First-principles data

formula & space group & system & theory & average volume per atom [Å³/atom] & measured \\
\hline
trigonal WNbTaC$_{3}$ & P3m1, #156 & - & MACE-MPA-0 (machine-learned potential) & 11.0 & - \\
MoP & P63/mmc & - & MACE-MPA-0 (machine-learned potential) & 17.6 & MoP (P-6m2): volume = 14.35 Å³/atom (diffraction) \\
monoclinic ordered Mg$_{0.25}$Zn$_{0.75}$O & Cm, #8 & Cm-type order, 46% pairs of dissimilar atoms & DFT-PBEsol & 11.9 & - \\
trigonal In$_{3}$PAs$_{2}$ & P3m1, #156 & uniaxial [0001] strain of +1% & GFN1-xTB (tight binding) & 27.6 & - \\
rock-salt ScS & Fm-3m & +1% biaxial strain in the (001) plane & WC & 17.5 & unstrained ScS (Fm-3m): volume = 17.23 Å³/atom (diffraction) \\
low cristobalite (silica) & - & - & DFT-PBEsol & 14.9 & volume = 14.40 Å³/atom (338 K, diffraction) \\
In2SeS & R3m & - & DFT (LDA) & 26.6 & - \\
monoclinic ordered Ge$_{0.5}$Si$_{2.5}$N$_{4}$ & Pm, #6 & - & PET-OMAD-S+D3(BJ) (machine-learned potential) & 10.6 & - \\
trigonal In$_{2}$NAs & P3m1, #156 & +1% biaxial strain parallel to (0001) & MACE-MPA-0 (machine-learned potential) & 22.1 & - \\
kyanite (Al$_{2}$SiO$_{5}$) & P$\bar{1}$, #2 & uniaxial [001] strain of -3% & SevenNet-0+D3(BJ) (machine-learned potential) & 9.1 & unstrained Al2SiO5 (P-1): volume = 9.19 Å³/atom (diffraction) \\
TiVN2 & Pmm2 & - & DFT-PBEsol & 8.9 & - \\
V6O13 & C2/m & -0.5% biaxial strain in the (001) plane & CHGNet 0.3.0 (machine-learned potential) & 12.1 & unstrained V6O13 (C2/m): volume = 11.49 Å³/atom (diffraction) \\
orthorhombic NiCuCl$_{4}$ & Cmmm, #65 & - & DFT-PBE & 21.1 & - \\
Ga4P3Sb & Amm2 & - & GFN1-xTB (tight binding) & 23.9 & - \\
hexagonal TaSiC$_{2}$ & P6$_{3}$mc, #186 & - & DFT-PBEsol & 12.2 & - \\
rhombohedral WTiCN & R3m, #160 & P = 3 GPa & DFT-PBE & 10.1 & - \\